DFT results

## Cs3SO4H (P-43m, no. 215)
r²SCAN results
reciprocal of the direction-averaged inverse hole effective mass: 0.579 m0

## Pb3STe2 (Immm, no. 71)
r²SCAN results
remark: doubtful
me*: 0.17 m0

## RePdO4 (P2_1/c, no. 14)
SevenNet-l3i5 (machine-learned potential) results
bulk modulus B: 118 GPa

## Ba2Mg4PbSn3 (P-4m2, no. 115)
PET-OMat-S (machine-learned potential) results
bulk modulus B: 35 GPa

## rock-salt InAs
MS0 results
cell volume per atom: 23 A^3/atom
observed: InAs (F-43m): volume = 27.79 Å³/atom (diffraction)

## Co4PdFe (Pmm2)
GGA-PBEsol results
Poisson's ratio (Voigt–Reuss–Hill average): 0.312
longitudinal sound velocity vl (polycrystalline): 5.990 km s⁻¹
transverse wave speed cT in a polycrystalline solid: 3.133 km s⁻¹
ΘD (elastic): 463.7 K

## Be4CdS5 (P3m1, no. 156)
HSE results
cell volume per atom: 16 A^3/atom

## Ti4IrZn3 (Pmmm)
r²SCAN results
remark: doubtful: it relaxed to a cell whose proportions differ from the given one's by over 8%
bulk modulus B: 147 GPa

## Pd9NiAg2 (P4/mmm)
TM results
remark: doubtful: the k-mesh, or the interpolation on it, may be too coarse
largest local magnetic moment (spin contribution): 0.944 μ_B

## RuCo3GeSi3 (R3, no. 146), (0001) plane strained biaxially by -3%, remaining dimensions unchanged
AM05 results
near-Fermi-level density of states (DOS, window half-width ≈ 0.2 eV): 0.731 states/eV per atom

## Sr2AsF (R-3m, no. 166)
HISS results
remark: doubtful
reciprocal of the direction-averaged inverse hole effective mass: 0.714 m0

## In2Al4AsPSb4 (Cm, no. 8)
r²SCAN results
ΔEf: -0.3 eV/atom

## Ag2BiSbS2Cl4 (Amm2, no. 38)
r²SCAN+D3(BJ) results
theoretical smallest valence-to-conduction band gap at the same k-point: 1.120 eV

## SrNiAl2 (Cmcm, no. 63)
GGA-PBEsol results
near-Fermi-level density of states (DOS, window half-width ≈ 0.2 eV): 0.505 states/eV per atom
Hill-averaged shear modulus GH: 40.10 GPa
modulus of elasticity (Hill average): 98.15 GPa
Poisson's ratio (Voigt–Reuss–Hill average): 0.224
longitudinal sound velocity vl (polycrystalline): 5.235 km s⁻¹
transverse wave speed cT in a polycrystalline solid: 3.123 km s⁻¹

## In3Al2P5 (C2/m)
r²SCAN results
cell volume per atom: 19 A^3/atom

## ordered Ni3Si0.5Ge0.5 (R-3m, no. 166), +1.5% uniaxial deformation along [0001]
r²SCAN results
near-Fermi-level density of states (DOS, window half-width ≈ 0.4 eV): 0.635 states/eV per atom
strain energy: 2.358 meV per atom
uniaxial tensile stress (negative in compression): 4.720 GPa